First-principles data

formula & symmetry & case & method & remark & result & expt. \\
\hline
hcp nickel & - & - & DFT-LDA & - & volume 10.1 Å³/atom & Ni (Fm-3m): volume = 10.94 Å³/atom (diffraction) \\
Ag$_{5}$Cl$_{4}$H & I4/mmm & lattice fixed to that of Na$_{5}$HCl$_{4}$ & GW (G0W0@r²SCAN) & - & calculated minimum direct band gap 2.275 eV & - \\
Ge$_{2}$IrNi & P2$_{1}$/c & -2.25% biaxial strain in (001), no Poisson relaxation & PET-OMat-S (machine-learned potential) & - & E(ε) − E(0) 16.26 meV/atom; direction-averaged in-plane stress σ$_{ip}$ (positive for tension) -8.319 GPa & - \\
Ba3Ag3AuIn2 & Cm & +0.5% biaxial strain in the (100) plane & PET-OMat-S (machine-learned potential) & - & E(ε) − E(0) 0.237 meV/atom; direction-averaged in-plane stress σ$_{ip}$ (positive for tension) 0.253 GPa & - \\
NbRu$_{2}$Zn & Fm-3m & - & r2SCAN meta-GGA & doubtful & density ρ 10.29 g/cm³ & - \\
RuTa & P4/mmm & under biaxial strain of -1% in the (100) plane & MACE-MPA-0 (machine-learned potential) & - & volume 15.9 Å³/atom & unstrained RuTa (P4/mmm): volume = 15.37 Å³/atom (diffraction) \\
LuGaB2O6 & R-3 & - & GGA-PBEsol & - & harmonic mean of the directional hole effective masses 1.779 m0; G$_{VRH}$ 82.27 GPa; VRH-averaged elastic modulus E 213.7 GPa; elastic stiffness constant C$_{11}$ 353.8 GPa; elastic stiffness constant C$_{12}$ 138.9 GPa & - \\
CrHf$_{2}$N$_{4}$Ti & Pmm2 & +1.6% biaxial strain in (100), no Poisson relaxation & HSE06 hybrid DFT & - & largest on-site spin moment 3.118 μB & - \\
CrF$_{6}$Ge$_{2}$ & P-1 & - & rev-vdW-DF2 & - & calculated band-gap energy 0.70 eV & - \\
CuCN (cuprous cyanide) & P6mm & under biaxial strain of -1.2% in the (11-20) plane & HSE06 hybrid DFT & doubtful & electron effective mass 0.44 m0 & - \\
BaBi$_{2}$Ge & Cmcm & - & GGA-PBEsol & - & volume 30.8 Å³/atom & - \\
BiHf & P2$_{1}$3 & - & mBEEF & - & volume 23.1 Å³/atom & - \\
In$_{2}$Ni$_{5}$Pb & I4/mmm & - & TASK & - & density of electronic states g(E) within roughly 0.2 eV on either side of the Fermi level 0.570 states/eV per atom & - \\
YIn5AlN7 & R3m & -1% biaxial strain in the (0001) plane & r2SCAN meta-GGA & - & calculated minimum direct band gap 1.218 eV & - \\
CdCu$_{6}$In & P-6m2 & - & r2SCAN meta-GGA & doubtful & density of electronic states g(E) within roughly 0.2 eV on either side of the Fermi level 0.339 states/eV per atom & - \\
AsNiZn & F-43m & - & GGA-PBEsol & - & elastic stiffness constant C$_{44}$ 35.06 GPa; Poisson's ratio (Hill) 0.384; aggregate compressional wave velocity V$_{P}$ 4.742 km/s; shear sound speed (polycrystalline) 2.056 km/s; Θ$_{D}$ (elastic) 282.6 K & - \\
Ga$_{2}$LaMgNi$_{2}$ & P-3m1 & under biaxial strain of +1.6% in the (0001) plane & vdW-DF3-opt2 & - & density of electronic states g(E) within roughly 0.2 eV on either side of the Fermi level 0.649 states/eV per atom; E(ε) − E(0) 5.224 meV/atom; direction-averaged in-plane stress σ$_{ip}$ (positive for tension) 2.982 GPa & - \\
Ga4Al3P2As5 & R3m & - & r2SCAN meta-GGA & - & harmonic mean of the directional hole effective masses 0.231 m0 & - \\
CaO$_{6}$Rh$_{2}$ & P-31m & lattice fixed to that of SrRh$_{2}$O$_{6}$ & SCAN & - & calculated band-gap energy 0.00 eV & - \\
Co$_{3}$Cu$_{2}$Pt$_{2}$ & C2/m & - & EAM (force field) & without LO-TO splitting & highest optical phonon frequency at Γ 274 cm⁻¹ & - \\
B$_{3}$La$_{2}$V$_{2}$ & C2/m & - & GGA-PBEsol & - & volume 17.7 Å³/atom & - \\
As$_{4}$CdGa$_{4}$Se & R3m & +3% [11-20] uniaxial strain & HSE06 hybrid DFT & - & calculated minimum direct band gap 0.954 eV; E(ε) − E(0) 6.471 meV/atom; σ (uniaxial, tension positive) 2.899 GPa & - \\
CaFe$_{2}$Si$_{2}$ & I4/mmm & external pressure of 2 GPa & r2SCAN meta-GGA & - & density of electronic states g(E) within roughly 0.2 eV on either side of the Fermi level 0.416 states/eV per atom; spin polarization around the Fermi energy 47.07 %; largest on-site spin moment 2.211 μB & - \\
AgInSe$_{2}$ & P-42$_{1}$m & lattice fixed to that of YAgSe$_{2}$ & PET-OMat-S+D3(BJ) (machine-learned potential) & - & G$_{VRH}$ 13.03 GPa; VRH-averaged elastic modulus E 36.07 GPa; elastic stiffness constant C$_{11}$ 67.49 GPa; elastic stiffness constant C$_{12}$ 46.02 GPa; elastic stiffness constant C$_{13}$ 42.86 GPa; elastic stiffness constant C$_{33}$ 66.77 GPa & - \\